La substituting for Sr in tetragonal SrC2 in I4/mmm (1 in 8) was studied in DFT (PBE), where its substitutional energy equals -0.3 eV.
Within PBE+D3(BJ), neutral interstitial oxygen (O_{i}) in rutile GeO2 in P4_2/mnm, no. 136 (48-atom cell, Ge-rich) (remark: doubtful: it includes the strain energy of another functional's geometry) is found to have a formation enthalpy of 6.6 eV.
Within DFT (PBE), NbMoV2S8 in Pmmm, no. 47 is found to have a volume of 19 Å³/atom.
The (100) facet of O'3-NaNiO2 (7.5 Å film) was studied in optB88-vdW (remark: doubtful: it includes the strain energy of another functional's geometry), where its surface energy per unit area equals 1.2 J/m².
Within DFT-LDA, an isolated sheet of BiTeCl in P6_3mc, no. 186 (1 layer) (remark: doubtful) is found to have an ionisation energy of 7.1 eV.
The (11-20) facet of InGaSe3 in R3c, no. 161 (13.6 Å film) was studied in PET-OMat-S (machine-learned potential), where its surface energy per unit area equals -0.2 J/m².
An isolated sheet of ordered In0.5Ga0.5S in R3m, no. 160 (2 layers) was studied in PBE+D3 (remark: doubtful), where its E_vac − E_CBM equals 4.8 eV.
An isolated sheet of 1T-SnS2 (1 layer) was studied in DFT (r2SCAN), where its ionisation energy equals 7.1 eV. When SnS2 (P-3m1) is measured, the ionisation energy is 6.44 eV (single crystal, 300 K, slight surface contamination, possible band bending, XPS).
Within PET-MAD-S 1.6 (machine-learned potential), ordered AlP0.5As0.5 in C2, no. 5 is found to have a B0 of 73 GPa.
ordered Sb2Se1.5Te1.5 in Pm, no. 6 was studied in DFT-LDA (remark: doubtful: it includes the strain energy of another functional's geometry), where its ΔHf equals -0.1 eV per atom.
Within DFT (PBE), a tantalum dopant on a hafnium site (Ta_{Hf}) (site 1 of 3) in Hf5Al2C3 in R-3m, no. 166 (6.67% Ta) is found to have a cell parameter a of 3.274 angstrom, a c-axis length of 50.90 angstrom, a ⟨dNN⟩ (dopant site, 6-fold coordination) of 2.306 angstrom and a ΔV_atom/V_atom of -1.011 %.
The (100) facet of TiW2 in Fmmm, no. 69 (4.7 Å film) was studied in DFT (PBEsol), where its DOS within ~0.2 eV of EF equals 1.095 states/eV per atom.
The (110) surface of Cs2PdF6 in Fm-3m (6.3 Å film) was studied in DFT (PBEsol), where its E_vac − E_CBM equals 4.8 eV.
The (11-20) facet of Ca2N in R-3m, no. 166 (5.3 Å film) was studied in DFT (r2SCAN), where its electron work function equals 2.4 eV. In the lab, Ca2N (R-3m) shows a work function of 3.5 eV (photoemission).
Within DFT (PBE), the (11-20) facet of SnGeSeTe in R3m, no. 160 (6.3 Å film) is found to have an ionisation energy of 4.5 eV.
Within MACE-MPA-0 (machine-learned potential), SrHfZn2 in P4/mmm, no. 123 is found to have a volume of 23 Å³/atom.
Within PBE+D3(BJ), ordered SnS1.25Se0.75 in P3m1, no. 156 is found to have a lowest zone-center optical phonon frequency (negative if imaginary) of 64.96 cm-1.
The (001) facet of TiSi2O6 in C2/c, no. 15 (10.1 Å film) was studied in WC (remark: doubtful: it includes the strain energy of another functional's geometry), where its surface energy per unit area equals 1.9 J/m².
Within MACE-MPA-0 (machine-learned potential), neutral interstitial lithium (Li_{i}) in Ge5Si in P6_3mc, no. 186 (48-atom cell, Ge-rich) is found to have a formation enthalpy of 0.1 eV.
Within DFT-LDA, a fluorine dopant on a hydrogen site (F_{H}) in δ-NbH2 (1 in 16) (remark: doubtful: it includes the strain energy of another functional's geometry) is found to have a substitutional energy of -1.4 eV.
Within DFT (PBE), Co3Ag in Pm-3m, no. 221 is found to have a volume of 13 Å³/atom.
Within DFT (PBE), the (11-20) facet of HfNbCN in R3m, no. 160 (9.6 Å film) is found to have an avg. NN distance rNN of 2.150 angstrom, a distance between the top and bottom atomic planes of the slab of 8.005 angstrom and a shortest interatomic distance of 2.084 angstrom.
Within DFT (r2SCAN), a neutral nickel antisite on the aluminum site (Ni_{Al}) in YNiAl in P-62m, no. 189 (27-atom cell, from the pure elements) (remark: doubtful: it includes the strain energy of another functional's geometry) is found to have a formation enthalpy of 0.9 eV.
Al5InPAs5 in Pm, no. 6 was studied in HSEsol, where its computed bandgap equals 1.8 eV.